DFT results

When the (100) surface of NbOI2 [C2] is calculated with r2SCAN+rVV10, the depth of the conduction band minimum below the vacuum level in semilocal DFT is 4.29 eV and the semi-local DFT ionization potential (IP) is 5.37 eV.
We ran DFT (PBEsol) on the TiC–HfO2–SiO2 heterostructure with 1.8 nm of HfO2, 0.77 nm of SiO2, an oxygen plane hosting 1 N and a contact plane hosting 4 Hf and found that its work of separation (WoS) is 5.43 J/m^2.
When the (10-11) face of hexagonal V2N is calculated with DFT (r2SCAN), the surface energy γ is 3.0 J/m^2.
We ran DFT (r2SCAN) on tetragonal LaAlGe [I4_1md] and found that its volume per atom is 24 Å3/atom. In experiments on LaAlGe (I41md), the volume is 23.23 Å³/atom (diffraction).
We ran hybrid DFT (HSE06) on rhombohedral NaBiO3 [R3c] and found that its calculated smallest direct band-gap energy Eg,dir is 1.41 eV.
We ran r2SCAN+rVV10 on the (001) face of tetragonal SrSnP [P4/nmm] and found that its work function is 3.1 eV.
We ran DD-r2SCANH with spin-orbit coupling on Ac3Al3Si3O12N2 [C2] and found that its bandgap difference (lowest direct − fundamental, DD-r2SCANH) is 0.17 eV.
We ran r2SCAN+rVV10 on BaNi2GeSi [Amm2] and found that its volume per atom is 20 Å3/atom.